Crystal; Symmetry; Functional; Calculated band gap [eV]; expt.
AuPS4; P-1; DFT-HSE06; 1.78; -
ZnHgMg2Te4; I-4; r²SCAN+rVV10; 1.74; -
WVKO6; Cc; HSEsol; 3.69; -
marcasite-type osmium diphosphide; -; DFT-HSE06; 1.41; optical gap 1.2 eV (at 300 K, by optical reflectance, on a polycrystal)
NbNOF6; R3; DFT-HSE06; 4.64; -
Co4RhIr; P4/mmm; DFT-r2SCAN; 0.00; -
titanium(III) oxyfluoride; P4/mmm; DFT-r2SCAN; 0.00; -
LaLi6Sb3; R-3m; DFT-HSE06; 0.53; -
Mg3Sb2; P213; DFT-HSE06; 1.96; Mg3Sb2 (hexagonal, P-3m1): band gap 0.82 eV
Ti3Po2O10; Pbcn; DFT-HSE06; 3.62; -
nitrosyl fluoride; Pnma; DFT-HSE06; 4.73; -
GaNaSb4; F222; DFT-HSE06; 1.00; -